LAK run on K5H4Br in Immm, No. 71, on the lattice of K5H4Cl finished: theoretical minimum vertical band gap = 4.127 eV
PBEsol run on CaCu5Si in P4/mmm, No. 123 (remark: without LO-TO splitting) finished: highest phonon wavenumber at q = 0 (without LO–TO splitting) = 325 cm⁻¹
r2SCAN run on ScBr2I in Cmcm, No. 63 finished: total (electronic + ionic) dielectric constant = 7.6
HSE06 run on InS in Pnnm, -3% biaxial strain in the (010) plane (remark: doubtful: the result may owe much to the strain of another method's geometry) finished: theoretical energy band gap = 1.78 eV; vs measured: unstrained InS (orthorhombic, Pnnm): band gap 2.11 eV (single crystal, 10 K, optical absorption)
PBEsol run on Zr4NiCu in I422, No. 97 finished: density of electronic states g(E) within roughly 0.2 eV on either side of the Fermi level = 1.038 states/eV per atom
PBE0 run on stannite Cu2HgGeS4 in I-42m finished: V/N = 20.1 Å³/atom; vs measured: volume 19.84 Å³/atom (diffraction)
SevenNet-l3i5 (machine-learned potential) run on HfSiO4 in I4_1/amd, No. 141, +0.5% uniaxial strain along [001] finished: lowest zone-center optical phonon frequency (negative if imaginary) = 135.9 cm⁻¹
PET-OMAD-S (machine-learned potential) run on Tl2Ga2AlSb5 in R3m, No. 160 finished: Hill-averaged shear modulus G_H = 18.75 GPa, VRH Young's modulus = 49.12 GPa, C11 = 71.30 GPa, C12 = 28.59 GPa, C13 = 27.30 GPa, C33 = 79.19 GPa
r2SCAN run on Zr5Ru in Cmmm, No. 65, on the lattice of Nb5Ru finished: theoretical energy band gap = 0.00 eV
r2SCAN run on In3Ga2As5 in I-4m2, No. 119 (remark: without LO-TO splitting) finished: highest phonon wavenumber at q = 0 (without LO–TO splitting) = 257 cm⁻¹; vs measured: In0.6Ga0.4As (alloy, F-43m): highest zone-centre phonon 255 cm⁻¹ (far-infrared reflectivity)
MACE-MPA-0 (machine-learned potential) run on In2Ge2Te7 in Fd-3m (remark: without LO-TO splitting) finished: highest phonon wavenumber at q = 0 (without LO–TO splitting) = 127 cm⁻¹
HSE06 run on Hf2Ge in I4/mcm, +1.5% shear strain between [001] and [110] finished: lowest zone-center optical phonon frequency (negative if imaginary) = 80.41 cm⁻¹
GW (G₀W₀@PBEsol) run on ZnTe in F-43m, No. 216, +1.5% shear strain between [110] and [001] finished: theoretical energy band gap = 2.09 eV; vs measured: unstrained ZnTe (cubic, F-43m): band gap 2.26 eV (300 K)
MACE-MPA-0 (machine-learned potential) run on Sr2SnSe3 in P-3m1 finished: C44 = 33.92 GPa, ν_VRH = 0.248, polycrystalline longitudinal elastic wave velocity v_l = 3.991 km s⁻¹, polycrystalline transverse sound velocity = 2.310 km s⁻¹, θ_D from the mean sound velocity = 244.2 K
PBEsol run on Zr4Hf4SiGe3 in I4mm finished: V/N = 19.2 Å³/atom
r2SCAN run on CsCaIrH6 in F-43m, No. 216 (remark: doubtful: two programs disagree under PBEsol) finished: hole effective mass (harmonic mean over directions) = 7.129 m0
HSE06 run on InGa4Sb5 in R3m, No. 160, at 3 GPa finished: theoretical energy band gap = 0.74 eV
HSEsol run on BaMg2O3 in Immm, No. 71 finished: theoretical minimum vertical band gap = 4.812 eV
PET-OMat-S (machine-learned potential) run on ZrAuIn in F-43m, No. 216, -1.5% biaxial strain in the (111) plane finished: V/N = 22.5 Å³/atom
r2SCAN+D3(BJ) run on InSbSe3 in Cmc2_1, No. 36, +3% uniaxial strain along [100], other dimensions held (remark: without LO-TO splitting) finished: highest phonon wavenumber at q = 0 (without LO–TO splitting) = 217 cm⁻¹
PBEsol run on Mn2B2Si in Cmmm, No. 65, -2.4% biaxial strain in the (001) plane finished: V/N = 8.1 Å³/atom
PBEsol run on WRuCu2 in Cmcm, No. 63 (remark: without LO-TO splitting) finished: highest phonon wavenumber at q = 0 (without LO–TO splitting) = 248 cm⁻¹
r2SCAN run on θ-TaN in P-6m2, No. 187, -1.5% biaxial strain in the (10-10) plane finished: V/N = 10.5 Å³/atom; vs measured: unstrained TaN (P-6m2): volume 10.78 Å³/atom (diffraction)
r2SCAN run on NaSrCdBi in F-43m finished: V/N = 31.1 Å³/atom